Computed values

crystal & symmetry & system & theory & remark & result & experiment \\
\hline
tetragonal HgPb2Cl6 & I4/mmm & - & SevenNet-0 (machine-learned potential) & - & cell volume per atom 28.6 Å^3/atom & - \\
tetragonal Ti2PbBaO6 & P4/mmm & - & HSEsol & - & calculated E_g^dir 3.110 eV & - \\
rhombohedral TaYP2Cl2 & R-3m & - & PET-OMat-S (machine-learned potential) & without LO-TO splitting & ω_max(Γ) 355 cm-1 & - \\
tetragonal In2O2Te & I4/mmm & - & rSCAN & doubtful: it includes the strain energy of another functional's geometry & ΔH_f -1.06 eV atom⁻¹ & - \\
monoclinic W4As3Te2I3 & Pm & - & PBE+D3(BJ) & - & average nearest-neighbour interatomic distance 2.635 angstrom; lattice parameter a 6.033 angstrom; unit-cell edge length b 3.442 angstrom; ∠(a, c) of the conventional cell 91.83 ° & - \\
tetragonal aluminium niobate (AlNbO4) & P-4m2 & - & AM05 & doubtful & effective mass of electrons 0.70 m_e & - \\
CaCu5-type Co5Gd & - & ε_[0001] = -3%, uniaxial & GGA-PBE & - & net magnetization 2.34 Bohr magnetons per atom & unstrained Co5Gd (P6/mmm): saturation moment per atom = 0.217 μB \\
bcc iron & Im-3m & - & r²SCAN & - & cell volume per atom 11.7 Å^3/atom & volume = 11.76 Å³/atom (298 K, diffraction) \\